How well do first-principles methods describe Pb7Bi4Se13 (C2/m)?

Volume
- calculated, r²SCAN: 29.84 Å³/atom
- calculated, HSE06+D3: 27.84 Å³/atom
- calculated, r2SCAN+D3: 29.14 Å³/atom
- calculated, GGA-PBE: 30.44 Å³/atom
- calculated, r2SCAN+rVV10: 29.12 Å³/atom
- calculated, PBE0: 29.8 Å³/atom
- calculated, GGA-PBEsol: 28.56 Å³/atom
- calculated, DFT-LDA: 27.57 Å³/atom
- calculated, r2SCAN0: 29.63 Å³/atom
- calculated, HSE: 29.64 Å³/atom
- calculated, LAK: 32.46 Å³/atom
- calculated, AM05: 29.03 Å³/atom
- calculated, OFR2: 28.71 Å³/atom
- calculated, r2SCAN-L: 30.07 Å³/atom
- lab: 28.80 Å³/atom (300 K, diffraction)
- lab: 28.43 Å³/atom (100 K, diffraction)

Density
- calculated, GGA-PBEsol: 8.029 g/cm³
- calculated, r²SCAN: 7.68 g/cm³
- calculated, r2SCAN+rVV10: 7.87 g/cm³
- lab: 8.06 g/cm³ (monoclinic, single crystal, 100 K, calculated from X-ray cell, X-ray diffraction)
- lab: 7.96 g/cm³ (monoclinic, single crystal, 298 K, calculated from X-ray cell, X-ray diffraction)

Band gap
- calculated, DFT-LDA: 0.33 eV
- calculated, r2SCAN with spin-orbit coupling, on the r2SCAN+rVV10 structure: 0.22 eV
- calculated, G0W0@HSE06, on the r2SCAN+rVV10 structure: 1.01 eV
- calculated, B3LYP, on the r2SCAN+rVV10 structure: 1.41 eV
- calculated, r²SCAN: 0.88 eV
- calculated, HSEsol: 0.85 eV
- calculated, PBE0: 1.63 eV
- calculated, optB86b-vdW: 0.52 eV
- calculated, GGA-PBEsol: 0.41 eV
- calculated, G0W0@PBE, on the r2SCAN+rVV10 structure: 0.85 eV
- calculated, GGA-PBE: 0.48 eV
- calculated, r2SCAN0: 1.83 eV
- calculated, HSE: 0.95 eV
- calculated, evGW0, on the r2SCAN+rVV10 structure: 1.02 eV
- lab: 0.23 eV (optical gap, at an unstated temperature, by diffuse reflectance)
- lab: 0.29 eV (monoclinic)